DFT results

PBE0 gives Si substituting for P (8-fold site) in Sr3P4 (space group Cc) (1 in 16) a calculated widest band gap in the vicinity of the Fermi level of 1.387 eV, a calculated gap between the highest occupied and lowest unoccupied levels of 1.387 eV, a total spin magnetic moment of the cell of 1 Bohr magnetons and a largest single-site spin moment (m_max) of 0.128 Bohr magnetons. PBEsol predicts that P replacing Se (PSe) in a sheet of molybdenum diselenide (MoSe2) (12.5% P doping) (remark: doubtful: the moment doesn't fit the electron count, so bands are partly filled on this k-mesh) has a calculated widest band gap in the vicinity of the Fermi level of 1.144 eV and a calculated gap between the highest occupied and lowest unoccupied levels of 0.000 eV. In the lab, undoped Si3N4 (amorphous) shows a band gap of 5.0 eV (298 K). PBEsol gives a neutral N vacancy (site 1 of 2) in β-Si3N4 (space group P63/m) (42-atom cell) a calculated widest band gap in the vicinity of the Fermi level of 2.397 eV and a calculated gap between the highest occupied and lowest unoccupied levels of 0.000 eV. r²SCAN predicts that Ge substituting for Al in RbKAl2F8 (space group Cmmm) (1 in 4) has a calculated widest band gap in the vicinity of the Fermi level of 4.159 eV and a calculated gap between the highest occupied and lowest unoccupied levels of 0.776 eV. Experiment gives Ba0.5Sr0.5TiO3 (alloy, Pm-3m) an optical gap of 3.2 eV (film, spin-coated at 8000 rpm on Si(100), annealed 850 C, reflectance Tauc plot). PBEsol+U predicts that ordered Ba0.5Sr0.5TiO3 (space group P4mm, No. 99) has a calculated widest band gap in the vicinity of the Fermi level of 2.170 eV and a calculated gap between the highest occupied and lowest unoccupied levels of 2.170 eV. HSE06 predicts that Mn replacing B (MnB) in BGaNP (space group Pmn21, No. 31) (1 out of 8) has a calculated widest band gap in the vicinity of the Fermi level of 0.778 eV, a calculated gap between the highest occupied and lowest unoccupied levels of 0.000 eV, a total spin magnetic moment of the cell of 4 Bohr magnetons and a largest single-site spin moment (m_max) of 3.812 Bohr magnetons. r²SCAN predicts that N replacing O (NO) in thenardite (sodium sulfate) (1 out of 16) has a calculated widest band gap in the vicinity of the Fermi level of 3.520 eV and a calculated gap between the highest occupied and lowest unoccupied levels of 1.516 eV. PBEsol predicts that vanadium replacing Ge in GeHfO6Zn2 (space group R3, No. 146) (1 out of 4) has a calculated widest band gap in the vicinity of the Fermi level of 1.963 eV and a calculated gap between the highest occupied and lowest unoccupied levels of 0.000 eV. LDA predicts that ordered W0.5Mo0.5S0.25Se1.75 (space group Pm, No. 6) has a calculated widest band gap in the vicinity of the Fermi level of 0.829 eV and a calculated gap between the highest occupied and lowest unoccupied levels of 0.829 eV. PBE predicts that Sn replacing Ge (SnGe) in ordered Ge0.125Si0.875 (space group Pm, No. 6) (1 out of 4) has a calculated widest band gap in the vicinity of the Fermi level of 0.259 eV and a calculated gap between the highest occupied and lowest unoccupied levels of 0.259 eV. HSE06+D3(BJ) gives NbVO5 (niobium vanadium oxide) (space group Cc, No. 9) a calculated widest band gap in the vicinity of the Fermi level of 3.416 eV and a calculated gap between the highest occupied and lowest unoccupied levels of 3.416 eV. In the lab, undoped SiO2 (P42/mnm) shows an optical gap of 8.75 eV (single crystal, 290 K, optical absorption threshold). mBJ predicts that neutral F in an interstitial position (F_i) in rutile-type silica (simulation box of 24 atoms) (remark: doubtful) has a calculated widest band gap in the vicinity of the Fermi level of 3.866 eV. In experiments on MgGeN2 (Pna21), the band gap is 4.28 eV (film, optical transmittance). PBEsol predicts that magnesium germanium nitride (MgGeN2) (space group R-3m, No. 166) has a calculated widest band gap in the vicinity of the Fermi level of 2.382 eV and a calculated gap between the highest occupied and lowest unoccupied levels of 2.382 eV. HSE06@PBE predicts that Ge replacing In (GeIn) in a sheet of BiInS3 (bismuth indium sulfide) (1 out of 7) (remark: doubtful) has a calculated widest band gap in the vicinity of the Fermi level of 0.782 eV. B3LYP predicts that ordered In0.5Ga0.5Se (space group P-3m1, No. 164) (ε_biaxial = -1.2%, strain plane (0001)) has a calculated widest band gap in the vicinity of the Fermi level of 1.836 eV and a calculated gap between the highest occupied and lowest unoccupied levels of 1.836 eV. LDA predicts that N replacing O (NO) (next to 1 Ge and 2 Si) in ordered Ge0.5Si0.5O2 (space group Cmmm, No. 65) (6.25% N-doped, +1% (001) epitaxial strain ({001} in tetragonal indexing)) has a calculated widest band gap in the vicinity of the Fermi level of 1.977 eV and a calculated gap between the highest occupied and lowest unoccupied levels of 0.398 eV. r²SCAN predicts that CdHgZn2S4 (space group P3m1) has a calculated widest band gap in the vicinity of the Fermi level of 1.184 eV and a calculated gap between the highest occupied and lowest unoccupied levels of 1.184 eV. PBEsol gives a neutral Li interstitial in Sr5CdO6 (space group Pmmm) (24-atom cell) a calculated widest band gap in the vicinity of the Fermi level of 1.820 eV and a calculated gap between the highest occupied and lowest unoccupied levels of 0.000 eV. RPBE gives Se replacing Br (SeBr) in Br2ClTl3 (space group P-6m2, No. 187) (1 out of 8) (remark: doubtful: the moment doesn't fit the electron count, so bands are partly filled on this k-mesh) a calculated widest band gap in the vicinity of the Fermi level of 1.762 eV and a calculated gap between the highest occupied and lowest unoccupied levels of 0.000 eV. r²SCAN gives a neutral Cd monovacancy (VCd) in ordered CdTe0.75Se0.25 (space group P-43m, No. 215) (simulation box of 32 atoms) a calculated widest band gap in the vicinity of the Fermi level of 1.176 eV and a calculated gap between the highest occupied and lowest unoccupied levels of 0.000 eV. PBEsol gives Cd replacing Li (CdLi) in ordered Na0.75Li0.25I (space group P-43m, No. 215) (1 out of 4) a calculated widest band gap in the vicinity of the Fermi level of 2.554 eV and a calculated gap between the highest occupied and lowest unoccupied levels of 0.208 eV. In experiments on undoped BaZrS3 (distorted perovskite, Pnma), the band gap is 1.81 eV (ceramic, 300 K, photoluminescence). PBEsol predicts that Bi substituting for Zr in perovskite BaZrS3 (space group Pnma) (12.5% Bi) has a calculated widest band gap in the vicinity of the Fermi level of 0.658 eV and a calculated gap between the highest occupied and lowest unoccupied levels of 0.000 eV. Measurements on Si0.5Ge0.5 (alloy, amorphous) find an optical gap of 1.45 eV (film, hydrogenated a-Si,Ge:H, about 50 at.% Ge, glow discharge, Tauc plot). LAK gives Ga replacing Si (GaSi) in zinc-blende Si0.5Ge0.5 (12.5% Ga doping) a calculated widest band gap in the vicinity of the Fermi level of 0.910 eV and a calculated gap between the highest occupied and lowest unoccupied levels of 0.000 eV. HSEsol predicts that ordered Sc0.5Ga0.5N (space group R-3m, No. 166) (+1% biaxial epitaxial strain on (0001), i.e. {111} referred to the cubic parent cell) has a calculated widest band gap in the vicinity of the Fermi level of 2.615 eV and a calculated gap between the highest occupied and lowest unoccupied levels of 2.615 eV. Experiment gives Al0.5Ga1.5O3 (alloy, monoclinic beta, C2/m) a band gap of 5.15 eV (film, XPS energy loss onset). HSE06@PBE predicts that a neutral Al-on-Ga antisite (site 3 of 3) in Ga3AlO6 (space group Cm) (30-atom cell) has a calculated widest band gap in the vicinity of the Fermi level of 4.328 eV and a calculated gap between the highest occupied and lowest unoccupied levels of 4.328 eV. PBE0 predicts that Sb replacing Bi (SbBi) (site 2 of 3) in nevskite (bismuth monoselenide) (16.7% Sb doping) has a calculated widest band gap in the vicinity of the Fermi level of 0.707 eV and a calculated gap between the highest occupied and lowest unoccupied levels of 0.707 eV. PBE0@PBE gives ordered In0.75Ga0.25Se0.75S0.25 (space group P3m1, No. 156) a calculated widest band gap in the vicinity of the Fermi level of 1.869 eV and a calculated gap between the highest occupied and lowest unoccupied levels of 1.869 eV. r²SCAN gives CdNbO7VZn (space group P1, No. 1) a calculated widest band gap in the vicinity of the Fermi level of 3.225 eV and a calculated gap between the highest occupied and lowest unoccupied levels of 3.225 eV. optB88-vdW predicts that ordered CdS0.5Se0.5 (space group P3m1, No. 156) has a calculated widest band gap in the vicinity of the Fermi level of 0.643 eV and a calculated gap between the highest occupied and lowest unoccupied levels of 0.643 eV. PBE gives ordered AlP0.5As0.5 (space group P-4m2, No. 115) a calculated widest band gap in the vicinity of the Fermi level of 1.489 eV and a calculated gap between the highest occupied and lowest unoccupied levels of 1.489 eV. Experimentally, undoped InGaZnO4 (phase not stated) has a band gap of 3.4 eV. PBEsol gives Cd replacing Ga (CdGa) in IGZO (InGaZnO4) (space group R3m, No. 160) (1 out of 4) a calculated widest band gap in the vicinity of the Fermi level of 0.923 eV and a calculated gap between the highest occupied and lowest unoccupied levels of 0.000 eV. PBEsol predicts that a neutral Hf monovacancy (VHf) in ordered Hf0.5Zr0.5O2 (space group C2/m, No. 12) (simulation box of 36 atoms) has a calculated widest band gap in the vicinity of the Fermi level of 3.136 eV and a calculated gap between the highest occupied and lowest unoccupied levels of 0.000 eV.